## YPt<sub>2</sub>Cu [P4/mmm]
HSE results
density of states within about 0.2 eV of the Fermi level: 0.137 states/eV per atom

## YHfPt4Ga2 [P-6m2]
GGA-PBEsol results
lowest optical phonon at the zone centre (negative if imaginary): 62.00 cm⁻¹
resistivity from phonons at 300 K (in the basal plane): 18.12 μΩ cm
resistivity from phonons at 300 K (along c): 58.52 μΩ cm
electron-phonon coupling constant λ: 0.400
electrons' mean free path at 300 K: 7.011 nm

## SrRuTeO<sub>6</sub> [P312], under an applied pressure of 5 GPa
GGA-PBEsol results
remark: without LO-TO splitting
highest zone-center phonon frequency: 682 cm-1

## titanium monoselenide [Pm-3m]
r2SCAN+D3(BJ) results
volume: 16 Å³/atom
lab value: TiSe (P63/mmc): volume 17.06 Å³/atom (diffraction)